{"formula": "chalcopyrite zinc tin diphosphide", "sg": "I4̄2d", "xc": "AM05", "lattice parameter along the a axis [Å]": 5.629, "lattice parameter c [Å]": 11.293, "lab value": "a = 5.65, c = 11.3 Å"}
{"formula": "monoclinic hexaindium heptasulfide (In₆S₇)", "sg": "P2₁/m", "xc": "revPBE", "lattice parameter along the a axis [Å]": 9.359, "length of lattice vector b [Å]": 3.979, "lattice parameter c [Å]": 17.931, "β [°]": 102.49, "lab value": "a = 9.088 Å (on the paper's own axes)"}
{"formula": "KEuSiS4", "sg": "P21", "xc": "PBE+D3", "atomic volume [Å3/atom]": 24, "lab value": "volume 24.64 Å³/atom (170 K, diffraction)"}
{"formula": "triclinic K₂Au₂SnS₄", "sg": "P1̄", "xc": "r2SCAN+rVV10, corrected for spin-orbit coupling", "enthalpy of formation [eV atom⁻¹]": -0.8}
{"formula": "rhombohedral cesium triiodogermanate", "xc": "optB88-vdW", "lattice parameter along the a axis [Å]": 8.393, "lattice parameter c [Å]": 10.578, "lab value": "a = 8.358, c = 10.61 Å (293 K, diffraction)"}
{"formula": "hcp technetium", "xc": "HSE06 hybrid DFT", "c33 [GPa]": 624, "c44 [GPa]": 96.9, "c66 [GPa]": 142}
{"formula": "germanium (Ge)", "xc": "PET-OMAD, harmonic, on a structure that the potential relaxed and DFT didn't", "TO(Γ) frequency [cm^-1]": 284, "νLO(Γ) [cm^-1]": 284, "lab value": "zone-centre TO phonon 300.7 cm⁻¹ (TO and LO equal, Raman), zone-centre LO phonon 9.02 THz (diamond)"}
{"formula": "monoclinic K₃Ta₂AsS₁₁", "sg": "Cc", "xc": "LAK", "atomic volume [Å3/atom]": 26, "lab value": "volume 24.22 Å³/atom (100 K, diffraction)"}
{"formula": "orthorhombic RbSb", "sg": "P2₁2₁2₁", "xc": "r2SCAN meta-GGA", "enthalpy of formation [eV atom⁻¹]": -0.6, "lab value": "formation enthalpy -100 kJ/mol (298.15 K, National Bureau of Standards selected value)"}
{"formula": "Sb2O3", "sg": "Fd-3m", "xc": "PBE0", "atomic volume [Å3/atom]": 19, "lab value": "volume 17.10 Å³/atom (diffraction)"}
{"formula": "WTe2", "sg": "Pmn21", "xc": "RPBE", "remark": "it relaxed far from the starting structure", "enthalpy of formation [eV atom⁻¹]": -0.1, "lab value": "formation enthalpy -38 kJ/mol (single crystal, 298.15 K, fluorine combustion calorimetry)"}
{"formula": "monoclinic K₃Ta₂AsSe₁₁", "sg": "Cc", "xc": "HSE06+D3", "lattice parameter along the a axis [Å]": 14.626, "length of lattice vector b [Å]": 12.567, "lattice parameter c [Å]": 9.745, "β [°]": 100.70}
{"formula": "monoclinic nickel hexathiohypodiphosphate (NiPS₃)", "sg": "C2/m", "xc": "r2SCAN+D3", "enthalpy of formation [eV atom⁻¹]": -0.4}
{"formula": "tetragonal BaMn₂P₂", "sg": "I4/mmm", "xc": "r2SCAN+rVV10", "calculated smallest direct band-gap energy Eg,dir [eV]": 0.54}
{"formula": "hexagonal Zr₅Sn₃", "sg": "P6₃/mcm", "xc": "BEEF-vdW, with its ensemble's spread", "enthalpy of formation [eV atom⁻¹]": -0.5, "lab value": "formation enthalpy -569.6 kJ/mol (direct synthesis calorimetry)"}
{"formula": "orthorhombic molybdenum(II) iodide (MoI₂)", "sg": "Cmce", "xc": "rVV10", "calculated band gap [eV]": 1.5}